Calculated properties

Task: estimate the LDA result for cubic sodium oxide (Na₂O) (space group Fm3̄m).
Answer: volume 13.3 Å³ per atom
In experiments on it, the volume is 14.25 Å³/atom (diffraction).

Q: What does GGA-PBE give for rhombohedral AgScSe₂ (space group R3m) (using the ScAgS₂ cell parameters)?
A: The hole mass (harmonic mean over directions) is 0.286 m_e.

Q: What does GGA-PBE give for monoclinic Fe₂SrSi₉ (space group C2/c)?
A: The volume is 16.2 Å³ per atom.

Task: estimate the HSE06@PBE result for Pb6Cd2S3Se5 (space group Pm).
Answer: calculated band gap 0.93 eV

Q: What does PBE+U give for trigonal Cr₃Fe₂Sr₅O₁₄ (space group P3̄m1)?
A: The magnetic moment is 0.17 μB per atom.

Q: What does rigid-ion Morse (force field) give for trigonal ZnMgO₂ (space group P3m1) (biaxially strained by +3.6% in the (0001) plane) (remark: doubtful: it relaxed to a cell whose proportions differ from the given one's by over 8%)?
A: The energy relative to the unstrained cell is -13.64 meV/atom and the mean in-plane stress, positive in tension is -8.782 GPa.

Q: What does LDA give for tetragonal barium hydride iodide (BaHI) (space group P4/nmm) (shear strain of +3.38% between the [100] and [001] directions) (remark: without LO-TO splitting)?
A: The highest zone-center phonon is 822 cm⁻¹.

Q: What does LDA give for In2Al4NSb5 (space group P3m1) (at 6 GPa)?
A: The density of states within about 0.4 eV of the Fermi level is 0.151 states/eV per atom.